{"compound": "orthorhombic Ba2AgAu6", "space_group": "#38", "method": "DFT-r2SCAN", "computed bandgap energy [eV]": 0.00}
{"compound": "tetragonal Ba4MnFeTa2O12", "space_group": "#131", "method": "DFT-r2SCAN", "largest altermagnetic band splitting [eV]": 0.65, "average altermagnetic (AM) splitting of opposite-spin bands [eV]": 0.220, "energy of the lowest non-altermagnetic order relative to the lowest altermagnetic order [meV per magnetic atom]": 4.1}
{"compound": "triclinic Al2Ti3O5", "space_group": "#2", "method": "r2SCAN+U", "net spin moment [μB per atom]": 0.00}
{"compound": "cubic MnFe5", "space_group": "#216", "system": "double counting: fixed, bands: r2scan, kelvin: 600", "method": "r2SCAN+DMFT at 600 K with a fixed double counting, paramagnetic", "energy gap from paramagnetic DMFT [eV]": 0.0, "max. long-lived local moment mz (DMFT, PM phase) [μ_B]": 3.26, "largest single-axis instantaneous local moment from dynamical mean-field theory [μ_B]": 3.51}
{"compound": "Ag2TiSnO6", "space_group": "C2", "method": "r2SCAN+rVV10", "formation energy per atom [eV atom⁻¹]": -1.44}
{"compound": "monoclinic CaZn3Fe8O16", "space_group": "#5", "method": "r2SCAN+U", "bulk modulus B [GPa]": 177}
{"compound": "Cu3SnO5", "space_group": "P212121", "method": "r2SCAN+U", "ferromagnetic stabilization energy relative to the lowest competing magnetic order [meV per magnetic atom]": -9}
{"compound": "(130) tetragonal V4AlC4 surface", "space_group": "#87", "method": "DFT-r2SCAN", "γ_surf [J m⁻²]": 1.61}
{"compound": "CoPd2Au6Cd9", "space_group": "C2/m", "method": "DFT-r2SCAN", "largest atom-resolved magnetic moment [μ_B]": 1.92, "Js [T]": 0.00, "spin polarization ratio at the Fermi energy (absolute value) [%]": 0.00, "ferromagnetic stabilization energy relative to the lowest competing magnetic order [meV per magnetic atom]": -8}
{"compound": "trigonal Mg2ZrO3", "space_group": "#164", "method": "DFT-r2SCAN", "ρ_calc [g/cm^3]": 5.04, "decomposition energy (negative if stable) [meV/atom]": 94, "E_coh per atom [eV atom⁻¹]": 5.80}
{"compound": "trigonal ZnCoO2", "space_group": "#156", "method": "r2SCAN+U", "energy lowering from the most stable collinear to a spiral spin structure [meV per magnetic atom]": 3.3, "twist rate of the spin spiral [° per nm]": 816, "spin-spiral period [angstrom]": 4, "angle away from parallel or antiparallel alignment for the spiral's nearest rotating spins [°]": 60}
{"compound": "Pb3ZrO5", "space_group": "P-1", "system": "no spin", "method": "r2SCAN+rVV10", "ρ_calc [g/cm^3]": 8.67, "E_coh per atom [eV atom⁻¹]": 5.34}
{"compound": "tetragonal FeSe2", "space_group": "#122", "method": "the RPA on formation and cohesion (on r2SCAN's orbitals)", "E_coh (RPA) [eV atom⁻¹]": 3.00, "energy of formation from the elements within the RPA [eV atom⁻¹]": -0.01, "experiment": "FeSe2 (Pnnm): formation enthalpy = -108.7 kJ/mol, or -0.3755 eV/atom (powder, 298.15 K, assessed thermochemical data)"}
{"compound": "tetragonal Fe3IrCd", "space_group": "#123", "method": "DFT-r2SCAN", "ρ_calc [g/cm^3]": 11.22, "decomposition energy (negative if stable) [meV/atom]": 169, "E_coh per atom [eV atom⁻¹]": 4.40, "DOS at EF [per eV per atom]": 0.47}
{"compound": "InSnTe", "space_group": "R-3m", "system": "(0001) surface", "method": "r2SCAN+rVV10", "valence band maximum below the vacuum level [eV]": 4.91}
{"compound": "MnGaAlTe4", "space_group": "Pmn21", "method": "DFT-HSE06", "computed bandgap energy [eV]": 1.28}